Simulation summary

When rock salt VC (space group Fm-3m) is calculated with DFT (LDA), the bulk modulus is 350 GPa.
We ran DFT (r2SCAN) on trigonal YInAlN$_3$ (space group P3m1) and found that its average volume per atom is 11.8 Å^3/atom.
We ran DFT-PBE on trigonal InGaPAs (space group P3m1) and found that its enthalpy of formation is -0.26 eV per atom.
We ran DFT (r2SCAN) on rhombohedral Sc$_2$O$_3$ (space group R3m) and found that its E − E(Pna21) is 53.28 meV per atom.
When trigonal YGa$_2$N$_3$ (space group P-3m1) is calculated with DFT-PBE, the calculated band gap is 1.13 eV.
We ran DFT (r2SCAN) on orthorhombic ZnSiN$_2$ and found that its average volume per atom is 10.3 Å^3/atom.
We ran DFT-PBEsol on corundum-type Ti2O3 (space group R-3c) (remark: doubtful) and found that its density of electronic states g(E) within roughly 0.2 eV on either side of the Fermi level is 0.405 states/eV per atom.
We ran PBE+D3(BJ) on W2SSe3 (space group P3m1) (-1% uniaxial strain along [1-100]) (remark: doubtful) and found that its electron effective mass m* is 0.46 m0.
When monoclinic CaGa$_4$O$_7$ (space group C2/c) (biaxially strained by -2% in the (001) plane) is calculated with PET-OMAD-S+D3(BJ) (machine-learned potential), the average volume per atom is 13.0 Å^3/atom. Measurements on unstrained CaGa4O7 (C2/c) find a volume of 13.36 Å³/atom (diffraction).
We ran WC on AlB2-type TaB$_2$ and found that its density of electronic states g(E) within roughly 0.2 eV on either side of the Fermi level is 0.341 states/eV per atom and its mean Fermi speed is 8.716 10⁵ m/s.
We ran PBE+D3(BJ) on tetragonal K$_2$CaH$_2$Br$_2$ (space group P4/mmm) and found that its average volume per atom is 28.1 Å^3/atom.
We ran SCAN on tetragonal Sn$_2$GeSi$_5$ (space group P-42m) and found that its average volume per atom is 23.6 Å^3/atom.
When hexagonal AlP (space group P6$_3$mc) (at the lattice parameters of AlAs) is calculated with DFT (LDA), the static dielectric constant is 11.4. As measured, unstrained AlP (zincblende, F-43m) has a static permittivity of 9.8 (298 K).
We ran rigid-ion Morse (force field) on MgAl2ZrO6 (space group Pmma) (Pmma order with 67% unlike pairs) and found that its maximum phonon frequency at Γ (simulation cell) is 924.9 cm⁻¹ and its energy difference ΔE with respect to the Imm2 ordered configuration is 8.168 meV per atom.
When monoclinic BaSrTi$_2$O$_6$ (space group Pm) ((100) biaxial strain, ε$_∥$ = +1.6%, ε$_⊥$ = 0) is calculated with DFT-PBEsol, the electron effective mass m* is 0.70 m0.
When monoclinic LaAgSeTe (space group P2$_1$/c) is calculated with DFT-PBE, the electron effective mass m* is 0.27 m0.